Simulation summary

| crystal | symmetry | system | measured | functional | volume [Å^3/atom] |
|---|---|---|---|---|---|
| ScHfIrCo | F4̄3m | biaxially strained by +2% in the (110) plane | - | DFT (LDA) | 15.7 |
| Al₅As₃Se₃ | Pmm2 | at 1 GPa | - | DFT-r2SCAN | 23.6 |
| Pt₅CuP | P4/mmm | -1.2% strain applied along the [100] axis | - | BEEF-vdW | 15.4 |
| GaAlPAs | Pmm2 | - | - | DFT-PBEsol | 21.5 |
| GeSn2Se2Te | Fmm2 | - | - | DFT-PBEsol | 26.2 |
| Ti3Mo4 | I4/mmm | - | - | DFT-PBEsol | 15.5 |
| Sr2Cu3O5 | Immm | -0.75% biaxial strain in the (001) plane | - | DFT-r2SCAN | 12.3 |
| ScInAlN3 | P3m1 | +2.4% uniaxial strain along [0001] | - | SevenNet-l3i5 (machine-learned potential) | 13.8 |
| NaLiWO₄ | I4̄ | - | - | PBE0 | 16.4 |
| K₂Sn₄SeS₇ | P1 | - | - | DFT-HSE06 | 30.9 |
| Zr₃ReAl₃Si₂ | P6̄2m | - | - | rMS-RPBEl | 17.4 |
| LuSeO₃F | P1̄ | biaxially strained by -1% in the (001) plane | - | DFT-PBEsol | 15.2 |
| Mg2ZrCu | P4/mmm | - | - | SevenNet-l3i5 (machine-learned potential) | 18.7 |
| HfZrMn₄ | F4̄3m | AFM ↑↑↓↓ | - | DFT (LDA) | 13.3 |
| SrCaY₄O₈ | F4̄3m | - | - | DFT-HSE06 | 16.2 |
| Hf₃PtS₂Se₆ | P2/m | - | - | rev-vdW-DF2 | 23.4 |
| Fr₂TeCl₆ | Fm3̄m | biaxially strained by +0.8% in the (110) plane | - | PET-MAD-S 1.6 (machine-learned potential) | 31.9 |
| Zr₂Hf₂PtSe₁₀ | P3m1 | +0.75% strain applied along the [112̄0] axis | - | r2SCAN+rVV10 | 24.8 |
| RuFeCoGa | F-43m | - | - | DFT (LDA) | 11.8 |
| V₃WC₄ | P4/mmm | - | - | mBEEF | 9.2 |
| orthorhombic BeSiN2 | Pna21 | -0.8% uniaxial strain along [010] | unstrained BeSiN2 (Pna21): volume = 8.36 Å³/atom (diffraction) | DFT-PBEsol | 8.3 |
| hexagonal close-packed Sn | - | - | Sn (I41/amd): volume = 27.05 Å³/atom (diffraction) | DFT-PBEsol | 26.1 |
| Co4Si | I4/m | no spin | - | DFT-PBEsol | 10.0 |
| K₂PbCd₂Te₄ | C2/m | +2% strain applied along the [100] axis | - | SevenNet-l3i5 (machine-learned potential) | 37.7 |